When intermetallic Sc₄Pd₅Au [#12] is calculated with r2SCAN meta-GGA, the volume per atom is 17.4 Å³/atom.
We ran r²SCAN+rVV10 on C17H13FO4S [P-1] and found that its volume per atom is 9.2 Å³/atom.
We ran r²SCAN+U on potassium strontium uranium chloride (K₂SrUCl₈) [#10] and found that its volume per atom is 34.4 Å³/atom.
We ran r²SCAN+rVV10 on Ba4Pt2Br [R-3m] and found that its volume per atom is 39.0 Å³/atom.
We ran r2SCAN meta-GGA on intermetallic YSc₃Ga₂ [#26] and found that its volume per atom is 22.7 Å³/atom.
When Mn3Pd12Zn [P4/mmm] is calculated with r2SCAN meta-GGA, the volume per atom is 14.8 Å³/atom.
When intermetallic LaTi₂Ir₂ [#139] is calculated with r2SCAN meta-GGA, the volume per atom is 20.0 Å³/atom.
When calcium europium telluride (CaEu₂Te₃) [#164] is calculated with r²SCAN+rVV10, the volume per atom is 33.7 Å³/atom.
We ran r2SCAN meta-GGA on rubidium magnesium oxide (Rb₆MgO₄) [#186] and found that its volume per atom is 21.5 Å³/atom.
When intermetallic Sc₅RhAu₄ [#123] is calculated with r2SCAN meta-GGA, the volume per atom is 18.8 Å³/atom.
We ran r2SCAN meta-GGA on AgMgAsO4 [I-4] and found that its volume per atom is 15.5 Å³/atom.
We ran r2SCAN meta-GGA on intermetallic Na₄MgCdPb₂ [#187] and found that its volume per atom is 28.5 Å³/atom.
When yttrium iridium silicide (Y₂Ir₁₂Si₇) [#147] is calculated with r2SCAN meta-GGA, the volume per atom is 15.0 Å³/atom.
We ran r²SCAN+rVV10 on Tc₃CsSe₄Br₂ [#14] and found that its volume per atom is 27.3 Å³/atom.
When barium strontium iridium silicide (BaSrIrSi) [#160] is calculated with r²SCAN+rVV10, the volume per atom is 32.8 Å³/atom.
When Ba2ZrVO6 [I4/mmm] is calculated with r²SCAN+U, the volume per atom is 13.5 Å³/atom.
When intermetallic Y₃VFe₈ [#160] is calculated with r2SCAN meta-GGA, the volume per atom is 15.8 Å³/atom.
We ran r²SCAN+rVV10 on Rb2PdICl3 [Amm2] and found that its volume per atom is 33.5 Å³/atom.
We ran r²SCAN+rVV10 on CaLa4Sb5 [Immm] and found that its volume per atom is 34.4 Å³/atom.
When Zr₆SiTe₂ [#189] is calculated with r2SCAN meta-GGA, the volume per atom is 21.6 Å³/atom.
When Cu₃B₇O₁₃Br [#219] is calculated with r2SCAN meta-GGA, the volume per atom is 8.9 Å³/atom. As measured, it has a volume of 8.90 Å³/atom (diffraction).
When barium yttrium sulfide (BaY₄S₆) [#63] is calculated with r2SCAN meta-GGA, the volume per atom is 24.1 Å³/atom.
We ran r2SCAN meta-GGA on K₃NbO₉As₂ [#62] and found that its volume per atom is 16.1 Å³/atom. When it is measured, the volume is 15.96 Å³/atom (diffraction).
We ran r2SCAN meta-GGA on cesium rubidium aluminum fluoride (Cs₃Rb₃AlF₈) [#166] and found that its volume per atom is 24.4 Å³/atom.
When barium platinum germanide (BaPtGe₃) [#107] is calculated with r2SCAN meta-GGA, the volume per atom is 21.7 Å³/atom. Measurements on it find a volume of 21.31 Å³/atom (293 K, diffraction).
We ran r2SCAN meta-GGA on ScHfPd2 [P4/mmm] and found that its volume per atom is 18.0 Å³/atom.
When tetragonal titanium hydride is calculated with r2SCAN meta-GGA, the volume per atom is 7.1 Å³/atom. Experimentally, TiH2 (I4/mmm) has a volume of 7.25 Å³/atom (diffraction).
We ran r2SCAN meta-GGA on intermetallic La₃Pt₄Zn₄ [#71] and found that its volume per atom is 20.4 Å³/atom.
When sodium indium chromium sulfide (Na₂InCrS₄) [#10] is calculated with r2SCAN meta-GGA, the volume per atom is 19.5 Å³/atom.
We ran r²SCAN+U on FeTlTeO₆ [#163] and found that its volume per atom is 12.2 Å³/atom.
We ran r2SCAN meta-GGA on scandium vanadium germanide (Sc₂V₃Ge₄) [#62] and found that its volume per atom is 16.1 Å³/atom.
We ran r2SCAN meta-GGA on yttrium manganese germanide (Y₂MnGe₂) [#12] and found that its volume per atom is 21.1 Å³/atom.